Simulation summary

HISS gives a (101̄0)-oriented surface of Lu-Pt-Sn compound LuPtSn in P6̄2m (19.1 Å thick film) a DOS within ~0.2 eV of EF of 0.358 states/eV per atom.
TASK predicts that the (001) surface of LiO2 in Pbca (11.0 Å film) has a calculated bandgap of 0.77 eV.
r2SCAN+rVV10 gives a (112̄0)-oriented surface of Ni-Ag-Cu compound NiAgCu₅ in R3m (5.2 Å thick film) (remark: doubtful: it includes the strain energy of another functional's geometry) a surface formation energy of 1.89 J m-2.
HSEsol gives Ge substituting for Al (8-fold site) in MnIr2Al3 in P4/mmm (1 in 12) a DOS within ~0.4 eV of EF of 0.219 states/eV per atom, a spin polarization near the Fermi level of -47.55 %, a total spin magnetic moment of the cell of 12.02 Bohr magnetons and a max. atomic spin moment ms of 3.516 Bohr magnetons.
PET-OMat-S (machine-learned potential) predicts that La₂Co₃CuAs₄ (lanthanum cobalt copper arsenide) in P4̄m2 has an elastic stiffness constant C44 of 69.25 GPa and a polycrystalline Poisson's ratio ν (Hill average) of 0.285.
hybrid DFT (HSE06) gives Cu-site Mn (Mn_Cu) in L10 AuCu in P4/mmm (1 of 16 replaced) (remark: doubtful) an energy of substitution of -0.51 eV.
GW (G0W0@HSE06) gives a two-dimensional structure of HfS₂ (hafnium sulfide) in R3̄m (3 ML) a calculated bandgap of 2.44 eV. In the lab, bulk HfS2 (1T, CdI2-type, P-3m1) shows a band gap of 1.99 eV (300 K, optical absorption).
DFT (PBEsol) predicts that the Pt-Sn compound Pt₄Sn in I4/m has an average volume per atom of 15.9 Å³ per atom.
vdW-DF2 gives Y₂Au₃Ge (yttrium gold germanide) in Pmm2 a DOS within ~0.4 eV of EF of 0.491 states/eV per atom.
DFT (r2SCAN) predicts that a (010)-oriented surface of Ti-Au-Zn compound TiAu₂Zn₂ in Cmcm (8.6 Å thick film) has an electron work function of 4.36 eV.
DFT (LDA) predicts that 3R-TaSe₂ in R3m has a DOS within ~0.4 eV of EF of 0.666 states/eV per atom.
DFT (PBEsol) predicts that the Ba-Pd-Ni-Zn compound BaPdNiZn in R3m (remark: without LO-TO splitting) has a highest optical phonon frequency at Γ of 227 1/cm.